First-principles data

As measured, Ti2O3 (R-3c) has a volume of 10.53 Å³/atom (diffraction). Th2S3-type titanium(III) oxide was studied in r²SCAN+rVV10, where its cell volume per atom equals 8.9 Å^3/atom.
Sc2ZrAg2Cd (P4/mmm) was studied in DFT (r2SCAN), where its cell volume per atom equals 20.6 Å^3/atom.
Within r²SCAN+rVV10, NbGeSb (P4/nmm) is found to have a cell volume per atom of 18.9 Å^3/atom.
Within rev-vdW-DF2, GaSb7(PO4)8 (Cm) is found to have a cell volume per atom of 13.8 Å^3/atom.
Hf4C3 (C2/c) was studied in DFT (r2SCAN), where its cell volume per atom equals 14.3 Å^3/atom.
In experiments on AuBr3 (P21/c), the volume is 30.66 Å³/atom (diffraction). AuBr3 (P21/c) was studied in r²SCAN+rVV10, where its cell volume per atom equals 29.7 Å^3/atom.
Ba8In8O19 (Cm) was studied in hybrid DFT (HSE06), where its cell volume per atom equals 17.3 Å^3/atom.
Experiment gives CuInTe2 (I-42d) a volume of 29.33 Å³/atom (diffraction). chalcopyrite copper indium telluride was studied in r²SCAN+rVV10, where its cell volume per atom equals 29.9 Å^3/atom.